With LAK, we obtain for BaPbTiSnO6 [No. 39] a theoretical energy band gap of 3.4 eV. Calculations on SrTiNi2Bi2 [R3m] (+1.6% biaxial strain in the (0001) plane, other dimensions held) with GGA-PBEsol yield an E_strain of 5.821 meV/atom and an avg. in-plane stress (+ = tension) of 2.763 GPa. With GGA-PBE, we obtain for SrMn2As2 [No. 164] (+1.6% equibiaxial strain in (0001)) a volume of 23 Å³ per atom. Calculations on ordered Zr0.5Ti0.5Si [No. 59] (at p = 12 GPa) with GGA-PBEsol yield a volume of 15 Å³ per atom. With r2SCAN meta-GGA, we obtain for Mg2Cd3O5 [Imm2] a volume of 14 Å³ per atom. Calculations on NaCuSe [No. 129] (+2% [110] uniaxial strain) with GGA-PBEsol yield an average strain perpendicular to the loading direction of -0.664 %. With DFT-LDA, we obtain for TiMoC [No. 160] a density of states within about 0.2 eV of the Fermi energy of 0.745 states/eV per atom and an average electron speed at the Fermi level of 2.554 10⁵ m/s. With PBE+D3(BJ), we obtain for ScNbPSe2 [No. 160] (lattice fixed to that of ScNbPTe2) a density of states within about 0.2 eV of the Fermi energy of 0.450 states/eV per atom. Calculations on TiBiFe2O6 [No. 146] with MACE-MPA-0 (machine-learned potential) (remark: not the ground state) yield a lowest zone-center optical phonon frequency (negative if imaginary) of 103.5 cm-1. Calculations on TaNb5As2P4 [Imm2] (+0.5% uniaxial strain along [001]) with GGA-PBEsol yield a cell parameter a of 3.335 Å, a b lattice parameter of 3.366 Å, a unit cell dimension c of 34.41 Å, a D_calc of 7.903 g/cc, a nearest-neighbor distance averaged over all atoms of 2.532 Å and a minimum first-shell distance around Ta of 2.524 Å. With GGA-PBEsol, we obtain for Rb2CrF6 [No. 225] (+1% equibiaxial strain in (001)) a spin polarization around the Fermi energy of 100 %, a highest spin moment of any atom of 1.884 Bohr magnetons, an E_strain of -0.015 meV/atom and an avg. in-plane stress (+ = tension) of 0.254 GPa. Calculations on BiVS4 [P-6m2] (+2.4% uniaxial strain along [11-20]) with PBE+D3(BJ) yield a magnetic moment of 0.1 μB per atom. With SevenNet-0 (machine-learned potential), we obtain for Ir2PtNiSi4 [No. 6] (remark: without LO-TO splitting) a highest-frequency Γ mode without LO–TO splitting of 343 cm-1. With GGA-PBE, we obtain for Ge2SiN4 [Imma] (-2% biaxial strain in the (001) plane) a volume of 9 Å³ per atom. With CHGNet 0.3.0 (machine-learned potential), we obtain for cubic diamond (C) a volume of 6 Å³ per atom. Measurements on it find a volume of 5.67 Å³/atom (313 K, diffraction). With GGA-PBE, we obtain for Al3PAs2 [No. 44] (lattice fixed to that of Ga3PAs2) a theoretical min. direct gap of 1.649 eV. Calculations on WMoS3Se [No. 8] with GFN1-xTB (tight binding) (remark: doubtful: it relaxed to a cell whose proportions differ from the given one's by over 8%) yield an average electron effective mass of 0.84 m_0. Calculations on ZrTi4V2N7 [No. 160] (+1% equibiaxial strain in (0001)) with GGA-PBE (remark: doubtful) yield an E_strain of 3.187 meV/atom. With GGA-PBE, we obtain for LaIr3Si2 [No. 191] (-1% equibiaxial strain in (0001)) an E_strain of 3.903 meV/atom and an avg. in-plane stress (+ = tension) of -3.580 GPa. With r2SCAN meta-GGA, we obtain for MgCd3S2Se2 [Cm] (-1% biaxial strain in the (001) plane) an average electron effective mass of 0.16 m_0. Calculations on W3Nb3Co7 [No. 160] (lattice fixed to that of W3Mo3Co7) with GGA-PBEsol yield a nearest-neighbor distance averaged over all atoms of 2.455 Å and an average distance from the Nb site to its first coordination shell of 2.784 Å. With GGA-PBEsol, we obtain for Co [No. 225] an elastic stiffness c12 of 198.0 GPa, an elastic stiffness c44 of 168.0 GPa and a highest spin moment of any atom of 1.681 Bohr magnetons. Experimentally, it has a C12 of 160 GPa (298 K) and a C44 of 92 GPa (298 K). Experimentally, Co (cubic close-packed (fcc), nanocrystalline, Fm-3m) has an ordered moment of 1.8 μB (film, 21.6 nm, for Co, 300 K, SQUID magnetometry). Calculations on ordered Sn0.1Si0.4Ge0.5 [No. 82] (+2% [100] uniaxial strain) with GLLB-SC yield a harmonic mean of the directional hole effective masses of 0.139 m_0. Calculations on CuAu-ordered GaSb0.5As0.5 [No. 115] (-0.8% equibiaxial strain in (110)) with GGA-PBE yield a cell parameter a of 4.238 Å, a unit cell dimension c of 5.943 Å, a D_calc of 5.229 g/cc, a nearest-neighbor distance averaged over all atoms of 2.562 Å, a minimum first-shell distance around Sb of 2.645 Å and a longest Sb–X distance (X = first-shell neighbor) of 2.645 Å.